Computed values

Pb4SnSe3Te2 in R3m, +1.5% biaxial strain in the (11-20) plane by DFT-PBEsol → cell volume per atom 30.5 Å^3/atom
ordered MnSe0.75S0.25 in #215 by DFT-r2SCAN (remark: not the ground state) → cell volume per atom 25.1 Å^3/atom
Sr5Bi2OTe in #123 by DFT-HSE06 → cell volume per atom 33.4 Å^3/atom
ordered LuW0.5Mo0.5 in #99 by DFT-r2SCAN → cell volume per atom 21.6 Å^3/atom
Na2La2SbCl5 in #139 by r²SCAN+D3(BJ) → cell volume per atom 33.8 Å^3/atom
HfW3O8 in #21 by DFT-r2SCAN → cell volume per atom 11.4 Å^3/atom
Sc2SbSe in #166, -1.2% (11-20) biaxial strain by MACE-MPA-0 (machine-learned potential) → cell volume per atom 22.6 Å^3/atom
Sc2OsNi in P4/mmm by DFT-r2SCAN → cell volume per atom 16.1 Å^3/atom
Sn4Si2TeSe in P-6m2 by DFT-PBEsol → cell volume per atom 24.4 Å^3/atom
Pb2MgSe3 in #71, +2% (001) biaxial strain by DFT-r2SCAN → cell volume per atom 27.3 Å^3/atom
Mg5Sc3 in #65 by PET-OMAD-S (machine-learned potential) → cell volume per atom 22.5 Å^3/atom
HgZn3SSe3 in #8, +2.4% (001) biaxial strain by Stillinger-Weber (force field) → cell volume per atom 23.9 Å^3/atom
CuMnO2 in #2, uniaxially strained by +1% along [100] by DFT-PBEsol → cell volume per atom 11.2 Å^3/atom; vs experiment: unstrained CuMnO2 (C2/m): volume = 11.38 Å³/atom (diffraction)
BaCuSO in #47, uniaxially strained by -1.5% along [001] by DFT-PBEsol → cell volume per atom 19.7 Å^3/atom
In2AlGaSe4 in P1, +0.8% biaxial strain in the (010) plane by DFT-PBEsol → cell volume per atom 26.0 Å^3/atom
strontium orthoplumbate (Sr2PbO4) in #64 by DFT-PBEsol → cell volume per atom 16.0 Å^3/atom; vs experiment: Sr2PbO4 (Pbam): volume = 15.47 Å³/atom (diffraction)